Computed values

## AgAuSn8 (C222)
PET-OMat-S (machine-learned potential) results
incompressibility: 49 GPa

## BaSrTi2O6 (Fm-3m)
PBEsol results
minimum optical phonon frequency ω_min at the Γ point (imaginary modes negative): -133.3 cm⁻¹
orientationally averaged electronic relative permittivity ε_r,∞: 6.580
n_∞ (orientational average): 2.565
birefringence Δn (n_e − n_o): 0.000
experiment: Ba0.5Sr0.5TiO3 (alloy, Pm-3m): electronic permittivity 5.48 (298 K, square of refractive index, film deposited at 50% OMR, refractive index squared), refractive index 2.45 (film, at 470 nm, 298 K)

## GeHf2O6 (C222)
MACE-MPA-0 (machine-learned potential) results
V/N: 22.2 Å^3/atom

## BaSrZr2O6 (Amm2), biaxial ε_∥ = +1.2%, (001) plane
rigid-ion Morse (force field) results
remark: doubtful
E_strain: 4.295 meV/atom
avg. in-plane stress (+ = tension): 3.855 GPa

## CaHfO2S (P4/mmm), at 6 GPa
GW (G₀W₀@PBE) results
calculated E_g: 3.57 eV

## Ti2W2AlC3 (P3m1), +1% uniaxial deformation along [0001]
r2SCAN results
V/N: 12.0 Å^3/atom

## molybdenum phosphide (P-6m2), biaxial ε_∥ = +2.4%, (0001) plane
PBEsol results
remark: without LO-TO splitting
ω_max(Γ): 399 cm⁻¹
experiment: unstrained MoP (P-6m2): highest zone-centre phonon 409 cm⁻¹ (single crystal, Raman at room temperature)

## NbWS2Se2 (P-6m2), at 1 GPa
LDA results
calculated E_g: 0.00 eV

## Ba2TiSnO6 (P4/mmm)
PBEsol+U results
calculated minimum direct energy gap: 2.066 eV

## Mn2IrCo (C2/m), at 7.5 GPa
WC results
remark: not the ground state
total magnetic moment per atom: 0.00 Bohr magnetons per atom

## Sc2YAlO6 (P-6m2)
SevenNet-0 (machine-learned potential) results
V/N: 12.6 Å^3/atom

## Rb3NbO8 (I-42m), same cell size and shape as K3NbO8
PBEsol results
total (electronic + ionic) dielectric constant: 7.8

## Co2AuCu3Sn6 (P312), ε = +3.6% along [11-20], all other strain components zero
PBEsol results
remark: doubtful
E_strain: 10.31 meV/atom

## Ru2PS2Br (P21)
LDA results
V/N: 15.5 Å^3/atom

## MgZnSe2 (P3m1), ordering with P3m1 symmetry, 38% of pairs unlike
PBEsol results
energy per atom referenced to the P3m1-ordered phase with 25% unlike pairs: 0.127 meV/atom

## hexagonal Mg2Ni (P6222), +0.75% biaxial strain in the (10-10) plane
MACE-MPA-0 (machine-learned potential) results
V/N: 17.5 Å^3/atom
experiment: unstrained Mg2Ni (P6222): volume 17.17 Å³/atom (diffraction)

## sodium bromide (Cmcm)
PBE results
hole eff. mass (directional harmonic avg.): 1.311 m_0

## Nb3Ag (Pm-3m)
PBE results
mean density of states in a window of roughly ±0.2 eV centred on E_F: 1.349 states/eV per atom
average band velocity magnitude at E_F: 3.598 10⁵ m/s

## Ti4PdPt3Sn4 (P-43m)
PBEsol results
minimum optical phonon frequency ω_min at the Γ point (imaginary modes negative): 85.40 cm⁻¹
birefringence Δn (n_e − n_o): 0.000

## Cd4S2SeTe (P3m1)
PET-OMat-S (machine-learned potential) results
ΔE_f: -0.57 eV/atom

## InBNP (P-6m2)
PBE+D3 results
minimum optical phonon frequency ω_min at the Γ point (imaginary modes negative): -138.7 cm⁻¹

## Sr6CN2S (P4/mmm)
PET-MAD-S 1.6 (machine-learned potential) results
remark: without LO-TO splitting
ω_max(Γ): 482 cm⁻¹

## HfSnS4 (P21/c)
PBE results
min. NN distance for Sn: 2.569 Å

## monoclinic CuMnO2, +1.5% uniaxial deformation along [010]
SevenNet-l3i5 (machine-learned potential) results
E_strain: 1.235 meV/atom
longitudinal stress in uniaxial tension (+) or compression (−): 2.153 GPa